DFT results

crystal & symmetry & case & measured & method & result \\
\hline
Mg3RhSn & Cmcm & - & - & DFT (PBEsol) & ΔH$_{f}$ -0.38 eV per atom \\
Ca3 Ni2 Sn7 & Cmmm & - & - & r2SCAN meta-GGA & average vacancy-set energy 0.42 eV \\
Al1 La3 Te6 & Cmc2$_{1}$ & - & - & r2SCAN meta-GGA & crystallographic density D$_{x}$ 5.50 g cm⁻³; energy above the convex hull of competing phases 17 meV per atom; atomisation energy per atom 4.44 eV per atom \\
Ga5As3Te3 & Cm & neutral Ga vacancy & - & r2SCAN meta-GGA & change in total cell magnetization due to one vacancy 0.00 μB \\
O3 Sc2 & R$\bar{3}$c & interstitial nickel atom & - & r²SCAN, against HSE06's band edges & donor depth below E$_{c}$ 1.82 eV; depth ΔE of the deepest defect level from the closer of E$_{c}$ and E$_{v}$ 2.19 eV \\
Au2 O8 Sr5 & I4/mmm & - & - & r2SCAN meta-GGA & shear modulus 41 GPa; Young's modulus 108 GPa \\
As4 S4 & C2/c & - & formation enthalpy = -33.6 kJ/mol for AsS (at 298 K, by fluorine bomb calorimetry) & r²SCAN+rVV10 & ΔH$_{f}$ -0.16 eV per atom \\
Cu2 O4 Sc1 & C2/c & compare: mixture & - & DFT-LDA & V$_{0}$ (LDA) 9.43 Å3/atom; LDA formation energy -1.902 eV per atom; largest atomic magnetic moment in the local density approximation 0.22 μB \\
Ag1 In1 S4 Sn1 & Imma & neutral indium vacancy & - & r2SCAN meta-GGA & change in total cell magnetization due to one vacancy 0.00 μB \\
Ni7 O8 & Fm$\bar{3}$m & - & - & r2SCAN meta-GGA & magnetization M 0.00 μB per atom \\
C1 N1 Zr2 & R$\bar{3}$m & W in dilute solid solution & - & r2SCAN meta-GGA & solution enthalpy ΔH$_{sol}$ of tungsten 0.97 eV; solution energy of W at the solubility limit 1.32 eV; V(cell with one W solute) − V(pristine cell) -4.7 Å3 \\
Sc10Ga3Te3 & P-62m & - & - & r2SCAN meta-GGA & volume 21.7 Å3/atom \\